Calculated properties

r²SCAN gives the (0 0 1) face of Cu3NbS4 (copper niobium sulfide) in I-4 (remark: may be polar) a specific surface energy of 0.18 J/m2.

r²SCAN gives Ti2Mo3Al5 in C2/m a formation energy from the elements of -0.34 eV/atom.

r²SCAN gives CoNi3Si2 in P21/m a volume of 10.6 Å³/atom.

r²SCAN predicts that ordered MgAl2Se3.5S0.5 in R3m has a B0 of 27 GPa.

r²SCAN predicts that Mn2Hf3MoN3 in Cmme has a magnetic moment of 0.00 μ_B/atom.

r2SCAN+rVV10 gives K7Mg3Os2Nb2O12F9 in P4/nmm a largest atom-resolved magnetic moment of 1.03 μB, a saturation magnetisation μ_0M_s of 0.00 T, an absolute spin polarisation at the Fermi level of 0.00 % and a min(E_non-FM) − EFM of -173 meV per magnetic atom.

In experiments on MgSiO3 (R-3), the density is 3.795 g/cm³ (ilmenite structure, 298 K). r²SCAN predicts that akimotoite (magnesium metasilicate) has a density of 3.81 g/cm^3, an E_compound − E_competing phases of 109 meV per atom and a crystal binding energy relative to isolated atoms of 5.94 eV/atom.

r²SCAN gives Au5BO4 in P1 a density of 11.54 g/cm^3, an E_compound − E_competing phases of 180 meV per atom, a crystal binding energy relative to isolated atoms of 3.98 eV/atom and a total density of states (TDOS) at EF of 0.29 per eV per atom.

r²SCAN gives Ga2V3S6 in P-3m1 a largest atom-resolved magnetic moment of 2.26 μB, a saturation magnetisation μ_0M_s of 0.00 T and a min(E_non-FM) − EFM of -236 meV per magnetic atom.

As measured, BaZr(BO3)2 (R3c) has a volume of 13.07 Å³/atom (diffraction). r²SCAN predicts that BaZr(BO3)2 (barium zirconium borate) in R-3 has a volume of 13.2 Å³/atom.

r2SCAN+U+rVV10 gives CoSbO2(PO4) in P-1 a formation energy from the elements of -1.81 eV/atom.

r2SCAN+rVV10 gives the (1 1 1) face of LiSbBr4 in P2/m a specific surface energy of 0.18 J/m2.